Simulation summary

## cubic Y2O3 (Ia-3), on the r2SCAN structure
GLLB-SC results
calculated minimum vertical gap between the valence and conduction bands: 7.69 eV
lab value: band gap 5.7 eV

## 2-MnP<sub>4</sub>, on the r2SCAN structure
hybrid DFT (HSE06) results
calculated minimum vertical gap between the valence and conduction bands: 1.69 eV
lab value: MnP4 (monoclinic 8-layer (8L), C2/c): band gap 0.28 eV (single crystal, thermal gap, twice the resistivity activation energy, resistivity vs temperature)

## erlichmanite (OsS<sub>2</sub>)
r²SCANh results
calculated minimum vertical gap between the valence and conduction bands: 1.22 eV

## pyrochlore AgSbO<sub>3</sub>
revPBE+D3 results
calculated minimum vertical gap between the valence and conduction bands: 0.29 eV
lab value: optical gap 2.3 eV (at room temperature, by spectroscopic ellipsometry, on a polished pressed pellet)

## alamosite (PbSiO<sub>3</sub>)
rev-vdW-DF2 results
calculated minimum vertical gap between the valence and conduction bands: 3.06 eV

## zincospiroffite (Zn<sub>2</sub>Te<sub>3</sub>O<sub>8</sub>)
hybrid DFT (HSE06) results
calculated minimum vertical gap between the valence and conduction bands: 4.83 eV

## gamma-Si<sub>3</sub>N<sub>4</sub>
DFT (PBE) results
calculated minimum vertical gap between the valence and conduction bands: 3.38 eV
lab value: band gap 4.8 eV (c (cubic))

## cubic Rb<sub>2</sub>TeBr<sub>6</sub>, on the r2SCAN+rVV10 structure
DD-RSH-CAM with spin-orbit coupling results
calculated minimum vertical gap between the valence and conduction bands: 3.53 eV

## calciotantite (CaTa<sub>4</sub>O<sub>11</sub>), on the r2SCAN structure
G0W0@r²SCAN, plus r²SCAN's shift by spin-orbit coupling results
calculated minimum vertical gap between the valence and conduction bands: 5.45 eV
lab value: band gap 4.5 eV (optical transmission)

## B1 KF
DFT (PBE) results
calculated minimum vertical gap between the valence and conduction bands: 5.97 eV
lab value: band gap 10.8 eV

## Ag<sub>2</sub>CrO<sub>4</sub> (Pnma)
revPBE+D3 results
remark: D3 may have made this false
calculated minimum vertical gap between the valence and conduction bands: 1.38 eV

## KAl<sub>3</sub>(SO<sub>4</sub>)<sub>2</sub>(OH)<sub>6</sub> (R-3m)
HSEsol results
calculated minimum vertical gap between the valence and conduction bands: 8.33 eV

## Ti<sub>3</sub>O<sub>5</sub>(OH)<sub>2</sub> (C2/m), on the r2SCAN+rVV10 structure
r²SCANh results
calculated minimum vertical gap between the valence and conduction bands: 4.49 eV
lab value: Ti3O5(OH)2 (layered trititanate, C2/m): band gap 3.65 eV (nanostructure, UV-vis diffuse reflectance)

## SbTeI (C2/m)
r²SCAN+D4 results
calculated minimum vertical gap between the valence and conduction bands: 1.39 eV

## Rb<sub>4</sub>Ge(P<sub>2</sub>S<sub>6</sub>)<sub>2</sub> (C2/c)
B3LYP results
calculated minimum vertical gap between the valence and conduction bands: 3.63 eV

## Ce<sub>3</sub>Ga<sub>3</sub>Ge<sub>2</sub>O<sub>10</sub>S<sub>3</sub> (P-62c)
r²SCANh results
calculated minimum vertical gap between the valence and conduction bands: 2.40 eV